Computed values

r²SCAN with HSE06 band edges gives the V(Al) defect in AlSnSbO6 (space group No. 163) (optimal growth conditions for forming the defect) (remark: further charges may be stable) a formation energy for EF in the middle of the band gap of 5.93 eV.
r²SCAN+rVV10 predicts that MnNbSe4 (space group No. 10) has a distance between the nearest manganese and selenium atoms of 2.53 Å and a distance between the nearest niobium and selenium atoms of 2.57 Å.
r2SCAN gives BaHfN2 (space group No. 129) a calculated smallest direct gap of 1.70 eV and a calculated Eg (with SOC) of 1.60 eV. Experiment gives it a smallest direct gap of 2.18 eV (298 K, diffuse reflectance) and a band gap of 2.17 eV (polycrystal, optical absorption edge).
r2SCAN predicts that N migration by the vacancy mechanism in SiC (4H, on C's site, paired with a vacancy of C, charge +2, unpaired electrons: 1) (remark: this method missed its lab check) has a migration barrier in the (0 0 1) plane of 4.36 eV.
r2SCAN predicts that a (010)-oriented CrB-type HfPt surface (Pt-terminated, with Hf beneath) has a mean in-plane tensile surface stress of 0.9 N/m.
r2SCAN predicts that a (10-11)-oriented MgZr2N surface (space group No. 166) (terminated by half a layer of Mg, with Zr beneath) has a mean in-plane tensile surface stress of 1.7 N/m.
r2SCAN predicts that a (010)-oriented CsHg surface (space group No. 2) (Hg-terminated, with Cs beneath) has a surface energy σ of 0.2 J m⁻².
r²SCAN with HSE06 band edges gives Al on Si's site in NaSi (space group C2/c) (site 8f at 0.1 0.46 0.86) (remark: further charges may be stable) a (0/-) charge transition level above the VBM of 0.73 eV and a (0/-) charge transition level below the CBM of 0.94 eV.
r2SCAN predicts that an electron trapped by its own lattice distortion in wurtzite-kesterite Ag2ZnSiS4 (remark: no self-trapped carrier was found) has an EST of 0.00 eV.
r²SCAN+rVV10 with HSE06 band edges gives Pr on Mg's site in MgBe2Te3 (space group Cc) (remark: further charges may be stable) a number of unpaired non-4f electrons (q = +1) of 0.00 and a number of unpaired non-4f electrons (q = 0) of 1.
r2SCAN gives the (10-11) surface of Li2CuAs (space group P63/mmc) (ending in Li over LiCu) an outward displacement of the outermost Li atoms relative to the slab centre of -0.15 Å.
r2SCAN predicts that Sn/Ti site exchange in Ti5Sn3 (space group No. 193) (charge: 0) (remark: ends as another defect, in which an exchanged atom lies far from the site that it was given) has an energy cost of swapping two nearby atoms of 2.22 eV.
HSE06 predicts that a (110)-oriented GaCrSnO6 surface (space group No. 102) (O-terminated, with 2 O beneath, from the bulk band edges) has a VBM depth below vacuum of 6.8 eV.
r²SCAN+rVV10 gives an electron trapped by its own lattice distortion in Mo2Se3S (space group No. 156) (remark: no self-trapped carrier was found) an EST of 0.00 eV.
HSE06 gives the V(La) defect in orthorhombic La2TiO5 (crystallographic site 4c, frac. coords. [0.14, 0.25, 0.56]) a (3+/2+) charge transition level above the VBM of 0.25 eV, a (3+/2+) charge transition level below the CBM of 4.88 eV, a (0/-) charge transition level above the VBM of 1.38 eV, a (0/-) charge transition level below the CBM of 3.74 eV, a (-/3-) charge transition level above the VBM of 1.72 eV and a (-/3-) charge transition level below the CBM of 3.40 eV.
r²SCAN with HSE06 band edges predicts that the Ga(Ta) defect in SrGaTaO5 (space group No. 15) has a PL band width W(300 K) for electron capture by the -1 state of 0.70 eV.
r2SCAN gives a (100)-oriented Ir4Ge3Si surface (space group No. 6) (Ge-terminated, with 2 Ir and Si beneath) a work function of 4.8 eV.
r2SCAN predicts that an electron trapped by its own lattice distortion in KGaH4 (potassium tetrahydrogallate) (space group No. 62) has an EST of 0.67 eV, an energy level below the conduction band minimum of 2.83 eV and a distortion energy E_dist of 2.16 eV.
r2SCAN predicts that the (001) surface of Ru2Ge3 (space group P-4c2) (ending in Ru over 2 Ge, from the bulk band edges) has a VBM depth below vacuum of 3.9 eV.
r²SCAN+rVV10 with HSE06 band edges gives the S(i) defect in stibnite-type bismuth sulphide (optimal growth conditions for forming the defect) a ΔEf(q = +4) with the Fermi energy at the VBM of -1.98 eV, a ΔEf(q = +3) with the Fermi energy at the VBM of -0.99 eV, a ΔEf(q = +2) with the Fermi energy at the VBM of -0.71 eV, a ΔEf(q = +1) with the Fermi energy at the VBM of 0.35 eV, a ΔEf(q = 0) with the Fermi energy at the VBM of 0.99 eV and a ΔEf(q = -1) with the Fermi energy at the VBM of 3.33 eV.
r2SCAN gives a (101)-oriented HoRh2Si2 surface (space group No. 139) (terminated by half a layer of Ho, with Rh beneath) a surface energy σ of 2.1 J m⁻².
r2SCAN gives the (121) surface of FeNi4 (space group I4/m) (ending in FeNi4 over FeNi4) a local magnetic moment of the topmost Ni atoms of 0.83 μ_B and a local magnetic moment of the topmost Fe atoms of 3.23 μ_B.
r²SCAN+rVV10 with HSE06 band edges gives the V(S) defect in MoS2 (moly disulfide) (space group No. 194) (remark: The perfect crystal gains by a distortion that a defect or a carrier set off in another calculation, so it is probably unstable at 0 K, and these numbers are for the undistorted form) a (0/-) charge transition level above the VBM of 1.36 eV, a (0/-) charge transition level below the CBM of 0.38 eV, a (-/2-) charge transition level above the VBM of 1.72 eV and a (-/2-) charge transition level below the CBM of 0.03 eV.
r²SCAN+rVV10 with HSE06 band edges predicts that the V(N) defect in LiAl(NH2)4 (lithium aluminum amide) (space group No. 14) (crystallographic site 4e, x/a = 0.21, y/b = 0.54, z/c = 0.23) (remark: further charges may be stable) has a number of unpaired electrons in the +1 charge state of 0.00 and a number of unpaired electrons in the 0 charge state of 1.